Within GGA-PBEsol, Pb₂Ti₄O₉F₂ (space group C2/m) ((010) plane strained biaxially by +1%) is found to have a calculated band gap of 2.34 eV. As measured, unstrained Pb2Ti4O9F2 (C2/m) has a band gap of 3.0 eV (powder, UV-visible diffuse reflectance).
Within GGA-PBEsol, VTaCoSi₂ (space group I-4m2) is found to have a calculated band gap of 0.00 eV.